Calculated properties

Calculations on MgAg2GeTe4 in I-4 with HSE06 yield a computed E_g (direct) of 1.09 eV.

Calculations on HfIn6S8 in Fm-3m with r2SCAN+rVV10 yield a ΔE_f of -0.8 eV per atom.

With r2SCANh, we obtain for Nb5Ba3O14N in Cm a computed E_g (direct) of 2.22 eV and a mass per unit volume of 5.72 g/cc.

With r²SCAN, we obtain for SrGe3Si4 in R-3m a ΔE_f of -0.2 eV per atom.

With r2SCAN+rVV10, we obtain for GaCd2AsS2(0 1 0) in Cmc21 an E_surf of 0.6 J m⁻².

With r²SCAN, we obtain for Co2FeGe2 in Pmma a mass per unit volume of 8.39 g/cc, a formation energy with respect to competing phases of 111 meV/atom, a cohesive energy of 4.42 eV per atom and a total DOS at the Fermi energy of 0.71 per eV per atom.

With ensemble Monte Carlo (on r2SCAN's valleys corrected by HSE06), we obtain for SnIn2MgP4 in I-42m (bands: hse06, direction: fastest, kelvin: 300, field: 100, length: 50) a peak electron drift velocity of 2.04 10⁷ cm/s, an electric field to reach 90% of the maximum electron drift velocity of 13 kV/cm, a threshold field E_th for peak electron velocity of 18 kV/cm, a (v_peak − v_d(2E_peak))/v_peak for electrons of 33 %, an electron v_d (100 kV/cm) of 0.83 10⁷ cm/s and an average electron energy at 100 kV/cm of 0.582 eV.

With r2SCAN+rVV10, we obtain for the (211) surface of Ag3Ge2Si3P6 in I-43m (remark: may be polar) an E_surf of 1.2 J m⁻².

Calculations on Pd3Ag2O9 in Cmmm (gap: HSE06, wavelength: 365, period: 100, width: 30, height: 150) with r2SCAN, with independent particles yield an index of refraction of the film at 365 nm of 2.55 and an extinction coefficient κ of the film at a wavelength of 365 nm of 2.10.

With r²SCAN, we obtain for TaCa2N3 in Cmc21 a mass per unit volume of 5.18 g/cc, a formation energy with respect to competing phases of -137 meV/atom and a cohesive energy of 5.89 eV per atom.

With G0W0 from r2SCAN, with spin-orbit coupling where it matters, averaged at 300 K, over all directions, we obtain for Ge2TeSe in R-3m an average electron effective mass (G0W0) of 0.16 mₑ.

With r²SCAN, we obtain for SnPdNd in P-62m a G of 45 GPa and an elastic modulus (E) of 117 GPa.

With r²SCAN, we obtain for Nb2CaO6(1 0 -1) in C2/m an E_surf of 0.7 J m⁻².

Calculations on chalcopyrite ZnSiAs2 in I-42d with r2SCAN+rVV10 yield a G of 49 GPa and an elastic modulus (E) of 121 GPa.

Calculations on Ta3HfCu3O11 in C2/c with r2SCAN+U yield a mass per unit volume of 8.43 g/cc and a formation energy with respect to competing phases of 43 meV/atom.

Calculations on Sn2BiPb2PTe4(1 0 1) in Cm with r²SCAN yield an E_surf of 0.2 J m⁻².

Calculations on Be5PoTe4 in R3m (temperature: 300, mass of: Po, mass: 79.0) with Boltzmann equation in r2SCAN+rVV10, with Po's mass set to 79 yield an orientation-averaged phonon thermal conductivity at 300 K from the Boltzmann transport equation using r²SCAN and a modified mass for one element of 56.10 W/m·K, a maximum directional κ_L at 300 K from the r2SCAN phonon Boltzmann transport equation with one element's mass modified of 66.26 W/m·K, a lattice thermal conductivity along the least conductive direction at 300 K (BTE, r2SCAN, one element's atomic mass modified) of 35.76 W/m·K, a r2SCAN-BTE phonon thermal conductivity anisotropy factor (highest/lowest direction) at 300 K after changing the atomic mass of one element of 1.85, an isotopically pure average lattice thermal conductivity at 300 K (r2SCAN, BTE, one element's mass changed) of 90.73 W/m·K and an average phonon linewidth-to-frequency ratio at 300 K from the r2SCAN Boltzmann transport equation with the mass of one element modified of 0.21 %.

With r2SCAN+U, we obtain for NiSiTeO6 in P312 a bulk modulus B_0 of 171 GPa.

With derived from AMSET without the carriers' screening of phonons (r2SCAN's bands fitted to HSE06's, with spin-orbit coupling), and from the phonons' Boltzmann equation (r2SCAN+rVV10), we obtain for Se8S in P1 (temperature: 300) a peak p-type ZT at 600 K with the lattice thermal conductivity scaled from 300 K of 1.30.

With r²SCAN, we obtain for MoEr2O6 in P2/c a volume of 12 Å³/atom. As measured, MoEr2O6 (C2/c) has a volume of 12.58 Å³/atom (diffraction).

Calculations on beta-Pt2Si with r²SCAN yield a hyperbolic bandwidth of 0.11 eV, a metric chroma (C*) of 4, a CIE 1976 lightness (L*) of 81, a color coordinate a* of -2, a b* of 3 and a minimum plasma energy over polarizations of 3.66 eV.

With HSE06, we obtain for ordered CdTe0.25S0.75 in P3m1 a computed E_g (direct) of 0.76 eV.

With r²SCAN, we obtain for InSc3O6 in R3 a mass per unit volume of 4.80 g/cc, a formation energy with respect to competing phases of 44 meV/atom and a cohesive energy of 6.46 eV per atom.

With r²SCAN, we obtain for In2AuLa3 in P-3m1 a ratio of the two largest principal plasma energies (smaller/larger) of 1, a solar absorption efficiency of a flat surface of 41 %, a light transmittance τ_v of a layer of thickness 10 nm under daylight illumination of 23 %, a −Re(ε)/Im(ε) at a wavelength of 633 nm of 0.07, a reflectance (633 nm) of 54 % and a polarised reflectance contrast ΔR at 633 nm of 2 points.